Simulation summary

MgFeTe2 in P-3m1 / r2SCAN / calculated least direct gap 0.77 eV
TaVO5 in P4/n / r2SCAN / volume 13.0 Å³/atom [observed: TaVO5 (Pnma): volume = 16.19 Å³/atom (diffraction)]
chalcopyrite LiAlTe2 / HSE06 / formation energy -0.86 eV/atom
Ti3PtP2 in Cmcm / r2SCAN+rVV10 / largest atomic moment 0.57 μB / magnetisation 0.00 T / size of the spin polarisation at Fermi level 1 % / lead of parallel spins over the best other order -9 meV per magnetic atom
YZr2NbO8 in I-42m, (112) face / r2SCAN / surface energy 1.25 J/m2
Bi3V16O32 in P1 / r2SCAN+U / shear modulus 64 GPa / Young's modulus 169 GPa
Ti12Mn12N5 in F-43m / PBEsol / magnetic moment 0.07 μB/atom
LiYCu2O4 in I4/mmm / r2SCAN+U / largest atomic moment 0.55 μB / magnetisation 0.00 T